Compound  Space group  Case  Functional  Remark  Result  experimental value
YAgW2O8  C2/m  -  the study of doping limits (r²SCAN, against HSE06's band edges)  -  n-type doping limit below the conduction-band bottom 2.08 eV; p-type doping limit above the valence-band top 1.42 eV  -
monoclinic Nb₄In₃Bi₈SbO₂₈  P2/m  -  DFT-HSE06  with spin-orbit coupling  energy above competing phases 101 meV/atom  -
orthorhombic strontium palladium arsenide Sr₂Pd₆As  Immm  spin-unpolarized  DFT-r2SCAN  -  energy of formation -0.66 eV/atom  -
K3CuS2  R-3c  -  DFT-HSE06  -  volume 30.9 Å³/atom  -
orthorhombic lithium manganese vanadium oxide LiMnVO₄  Cmcm  -  DFT-r2SCAN  -  net moment 0.00 μB/atom  -
tetragonal Fe₅GeB₂  I4/mcm  Ne interstitial (Neᵢ)  DFT-r2SCAN  -  binding energy of one added Ne atom -5.18 eV; volume that one added Ne atom takes up 14.4 Å³; change of the cell's net moment with one Ne atom added -0.09 μB  -
tetragonal titanium nickel carbide Ti₄NiC₂  I4/mmm  -  DFT-r2SCAN  -  shear modulus 106 GPa; Young's modulus 267 GPa  -
monoclinic calcium zinc oxide CaZn₁₅O₁₆  Cm  -  B3LYP  -  net moment 0.00 μB/atom  -
CdV4O10  P-1  -  r²SCAN+U  -  energy of formation -2.26 eV/atom  -
Hf3NiO  Cmcm  -  DFT-r2SCAN  -  volume 15.4 Å³/atom  -
rhombohedral zirconium telluride Zr₂Te₃ (112̄0) surface  R3̄  -  r²SCAN+rVV10  -  work function 4.70 eV  -
orthorhombic InB₃O₆  Ibam  -  DFT-r2SCAN  -  density 4.37 g/cm³; energy above competing phases 91 meV/atom; cohesive energy 6.13 eV/atom  -
orthorhombic HfNiBi intermetallic  Pmma  (001) surface plane  the study of adsorption in BEEF-vdW (on RPBE's structures)  -  spread of the adsorption energy of H over BEEF-vdW's ensemble 0.10 eV; spread of the adsorption energy of Cl over BEEF-vdW's ensemble 0.29 eV; spread of the adsorption energy of H less that of Cl over BEEF-vdW's ensemble 0.23 eV  -
MgHg4S5  I-4m2  (001) surface  r²SCAN+rVV10  -  surface energy 0.31 J/m2  -
monoclinic Nb₅In intermetallic  C2/m  (201) surface plane  DFT-r2SCAN  -  work function 3.55 eV  -
rhombohedral praseodymium dysprosium oxide Pr₃DyO₆  R3̄  -  DFT-HSE06  4f levels left out  calculated band gap 5.39 eV  -
orthorhombic BeSiN₂  Pna2₁  -  DFT-r2SCAN  -  energy of formation -1.39 eV/atom  -
hexagonal CaAl₅ intermetallic  P6/mmm  -  r²SCAN+rVV10  -  net moment 0.00 μB/atom  -
Sr24Hf5VO36  P-1  (100) surface  DFT-r2SCAN  -  surface energy 1.04 J/m2  -
rhombohedral Rb₂PtI₆O₁₈  R3̄  -  DFT-HSE06  -  calculated least direct gap 4.06 eV  -
monoclinic ZnSrAs₂O₇ (011) surface  P2₁/c  -  DFT-r2SCAN  -  surface energy 0.74 J/m2  -
AlFe₂B₂ MAB phase  -  -  DFT-r2SCAN  -  bulk modulus 231 GPa  bulk modulus = 162.4 GPa (298 K, mechanical resonance)
tetragonal CdCuAgSiS₄  I4̄  -  DFT-r2SCAN  -  energy of the cheapest swap of two unlike atoms 0.16 eV  -
orthorhombic titanium rhodium arsenide TiRhAs (112) surface  Pnma  -  DFT-r2SCAN  -  surface energy 1.61 J/m2  -
orthorhombic dysprosium nickel germanide DyNiGe (101) surface  Pnma  -  DFT-r2SCAN  on (101), C next to Dy, H to Dy and Ni  barrier to splitting adsorbed CH4 in r2SCAN 0.81 eV; barrier to splitting gaseous CH4 in r2SCAN 0.563 eV; energy of CH4's fragments side by side in r2SCAN 0.18 eV; transition-state energy for splitting CH4 in r2SCAN 0.56 eV  -
orthorhombic rubidium erbium mercury telluride RbErHgTe₃  Cmcm  -  DFT-r2SCAN  4f moments left out  net moment 0.00 μB/atom  -
AgSn15Te16  Im-3m  -  r²SCAN+rVV10  -  energy of formation -0.27 eV/atom  -
orthorhombic barium gadolinium zinc oxide BaGd₂ZnO₅  Pnma  -  DFT-r2SCAN  -  density 7.71 g/cm³; energy above competing phases -1 meV/atom; cohesive energy 5.95 eV/atom  -
MnGaGe  Immm  -  DFT-r2SCAN  -  largest atomic moment 3.48 μB; magnetisation 0.00 T; size of the spin polarisation at Fermi level 0.00 %; lead of parallel spins over the best other order -114.4 meV per magnetic atom  MnGaGe (Cu2Sb type, P4/nmm): ordered moment = 1.66 μB (for Mn, M(I) site); MnGaGe (P4/nmm): saturation magnetisation = 0.417 T (293 K)
monoclinic strontium lead titanium oxide SrPb₇Ti₁₂O₃₂ (112̄) surface  Cm  -  r²SCAN+rVV10  -  surface energy 0.67 J/m2  -
Ca7CrTa32O88  C2  -  DFT-r2SCAN  -  calculated band gap 1.64 eV  -
alpha-V₂Cu₂O₇  -  -  DFT-r2SCAN  -  calculated least direct gap 1.43 eV  -